Computed values

ordered InTe0.5S0.5 in P21/m
functional: DFT-PBEsol
remark: doubtful: it includes the strain energy of another functional's geometry
energy relative to the Fmmm ordering: -15.56 meV/atom

LiSbZr2O6 in P4/mmm
functional: SevenNet-0 (machine-learned potential)
minimum optical phonon frequency ω_min at the Γ point (imaginary modes negative): -277.9 1/cm

LaBiAl2O6 in R32, +2% biaxial strain parallel to (0001), zero out-of-plane strain
functional: DFT (LDA)
calculated band gap: 2.52 eV

K2VCS in P-6m2
functional: BLYP
minimum optical phonon frequency ω_min at the Γ point (imaginary modes negative): -29.80 1/cm

TaSiC2 in Pmm2
functional: DFT-PBEsol
N(E) within ~0.2 eV of E_F: 0.357 states/eV per atom

Si2CGe in R3m, +1.5% uniaxial strain along [11-20]
functional: DFT-PBE
lattice constant a: 3.458 angstrom
c lattice constant: 17.82 angstrom
mass per unit volume: 3.771 g/cm3
average nearest-neighbor distance: 2.044 angstrom
shortest center-to-vertex distance in the C coordination polyhedron: 1.914 angstrom
longest C bond length in the first coordination shell: 2.082 angstrom

Ni6SbTe2 in I4mm
functional: PET-OMat-S (machine-learned potential)
E_f: -0.16 eV atom⁻¹

YAlO3 (yttrium monoaluminate) in R-3c, biaxial ε_∥ = +0.5%, (0001) plane
functional: DFT-PBEsol
energy relative to the unstrained structure: 0.674 meV/atom
mean biaxial stress (tension positive): 2.457 GPa

TiMoCoAl in Pmmm, -3% biaxial strain in the (010) plane
functional: DFT-PBE
calculated band gap: 0.00 eV

3R-MoSe2 in R3m
functional: PET-OMat-S+D3(BJ) (machine-learned potential)
volume per atom: 19.7 A^3/atom

CsLuF4 in R-3m, constrained to the RbLuF4 lattice
functional: DFT-PBEsol
shear modulus (VRH average): 27.95 GPa
VRH Young's modulus: 75.66 GPa
C11: 111.7 GPa
C12: 72.81 GPa
C13: 66.92 GPa
C33: 142.0 GPa

ordered Hf0.5Ti0.5Se2 in Cmmm, uniaxial strain ε = +4.5% along [100]
functional: DFT (LDA)
calculated band gap: 0.00 eV

Pt7Cu3 in C2
functional: DFT-PBE
mass per unit volume: 17.49 g/cm3
average nearest-neighbor distance: 2.703 angstrom
lattice constant a: 9.487 angstrom
b-axis length: 4.748 angstrom
c lattice constant: 7.131 angstrom
interaxial angle β in the conventional cell: 113.1 degrees

BeSnCTe in I212121
functional: DFT-PBE
remark: doubtful
N(E) within ~0.2 eV of E_F: 0.143 states/eV per atom

SrCaNb2O6 in P4/mmm
functional: DFT-PBEsol
E_f: -2.88 eV atom⁻¹

ordered Ba0.75Sr0.25Te in Pm-3m
functional: DFT (r2SCAN)
directionally averaged hole effective mass (harmonic mean): 0.415 m0

TiN in Fm-3m, on the lattice of ZrN
functional: WC
C44: 128.7 GPa
VRH Poisson's ratio: 0.129
longitudinal acoustic velocity (polycrystalline average): 6.888 km/s
speed of sound (shear waves, polycrystal): 4.496 km/s
elastic Debye temperature θ_D: 642.2 K
experiment: unstrained TiN (cubic, Fm-3m): Poisson's ratio 0.19; unstrained TiN (rock-salt (B1), Fm-3m): Debye temperature 636 K

alpha-elemental bismuth
functional: DFT-PBE
volume per atom: 36.9 A^3/atom
experiment: volume 35.07 Å³/atom (78 K, diffraction)

ScVGe4 in F222, +1% biaxial strain in the (010) plane
functional: DFT-PBE
longest V bond length in the first coordination shell: 2.959 angstrom
strain perpendicular to the (010) plane: -0.324 %

L1₁-ordered PtCu
functional: DFT-PBE
N(E) within ~0.2 eV of E_F: 0.417 states/eV per atom
average Fermi velocity: 7.552 10⁵ m/s

ordered NiSe0.5S0.5 in P-6m2
functional: DFT-PBE
volume per atom: 14.5 A^3/atom

ScNbSi in Fmmm, sheared by +2.25% between the [001] and [010] axes
functional: DFT (r2SCAN)
N(E) within ~0.2 eV of E_F: 0.467 states/eV per atom
energy relative to the unstrained structure: 2.186 meV/atom
tangential stress: 1.763 GPa

ordered Mo0.5W0.5O3 in P4mm, uniaxial strain ε = -2.4% along [110]
functional: DFT-PBE
energy relative to the unstrained structure: 10.59 meV/atom
axial stress under uniaxial loading (tensile positive): -9.741 GPa

chalcopyrite CuInSe2 in I-42d
functional: PET-OMAD-S (machine-learned potential)
volume per atom: 24.1 A^3/atom
experiment: volume 24.29 Å³/atom (diffraction)

beta-hafnium chloronitride, biaxial ε_∥ = +1%, (0001) plane
functional: PBE+D3(BJ)
volume per atom: 17.1 A^3/atom

MgZn5Bi4 in P-42m
functional: PET-OMat-S (machine-learned potential)
minimum optical phonon frequency ω_min at the Γ point (imaginary modes negative): -37.03 1/cm

fcc copper
functional: DFT-PBE
remark: doubtful
bulk modulus K: 143 GPa
experiment: bulk modulus 140 GPa (293 K, soft)

Hf3Ni2Si3 in Cmcm, biaxial ε_∥ = +2%, (001) plane
functional: MACE-MPA-0 (machine-learned potential)
energy relative to the unstrained structure: 11.11 meV/atom
mean biaxial stress (tension positive): 5.638 GPa

Zr2TiMoN4 in I-4m2, biaxial ε_∥ = +2%, (001) plane
functional: DFT (r2SCAN)
N(E) within ~0.2 eV of E_F: 0.562 states/eV per atom
energy relative to the unstrained structure: 16.41 meV/atom
mean biaxial stress (tension positive): 11.38 GPa

zinc-blende gallium monoarsenide
functional: PBE+D4
directionally averaged hole effective mass (harmonic mean): 0.059 m0
experiment: hole mass 0.45 m_e (300 K)

FeCoPt in C2/m, +3% biaxial strain in the (100) plane, other dimensions held
functional: DFT-PBEsol
N(E) within ~0.2 eV of E_F: 0.984 states/eV per atom
spin polarization near the Fermi level: -66.93 %
largest local magnetic moment (spin contribution): 2.817 μB
mean biaxial stress (tension positive): 13.45 GPa

InBSb2 in R3m
functional: PET-MAD-S 1.6 (machine-learned potential)
E_f: 0.33 eV atom⁻¹